We ran r²SCAN on ScNbCS (R3m) (-2.4% uniaxial strain along [0001], other dimensions held) and found that its theoretical band gap is 0.00 eV.
We ran GGA-PBEsol on titanium dioxide (P3221) (with the lattice vectors of SnO2) and found that its theoretical band gap is 3.51 eV. As measured, unstrained TiO2 (phase not stated) has a band gap of 3.05 eV (above 800 K).
We ran GGA-PBE on MgSnSi2O7 (C2) and found that its theoretical band gap is 3.35 eV.
We ran GGA-PBE on zinc sulfide (P63/mmc) and found that its theoretical band gap is 0.42 eV. As measured, ZnS (sphalerite, F-43m) has a band gap of 3.54 eV (298 K).
When GeSi2C2Sn (P3m1) is calculated with LAK, the theoretical band gap is 0.00 eV.
We ran LAK on a two-dimensional (2D) nanosheet of antimony selenide and found that its theoretical band gap is 1.14 eV.
When SnGeTe2 (C2/m) (+0.75% (100) biaxial strain) is calculated with r²SCAN, the theoretical band gap is 0.21 eV.
We ran PBE0 on Sr2TiPbO6 (P4/mmm) (at 6 GPa) and found that its theoretical band gap is 2.18 eV.
When Ta4SSe7 (P3m1) is calculated with DFT-LDA, the theoretical band gap is 0.00 eV.
When Al2SiO5 (C2/c) is calculated with PBE0@PBE, the theoretical band gap is 8.66 eV. In experiments on Al2SiO5 (Pnma), the band gap is 9.1 eV (single crystal, XPS valence edge plus core-level electron energy loss onset).
When a two-dimensional (2D) nanosheet of platinum dioxide is calculated with HSE, the theoretical band gap is 3.39 eV.
We ran HSE06@PBE on a two-dimensional (2D) nanosheet of SnCdS2 and found that its theoretical band gap is 2.52 eV.
When GaAl5P6 (Pmm2) is calculated with PBE0, the theoretical band gap is 2.96 eV.
When Al2H3P3O9 (P63/m) is calculated with r2SCAN+rVV10, the theoretical band gap is 7.20 eV.
We ran WC on InB3N4 (Pmm2) and found that its theoretical band gap is 0.00 eV.
We ran GLLB-SC on Sn2WSiO8 (R3m) (at 0.5 GPa) and found that its theoretical band gap is 3.47 eV.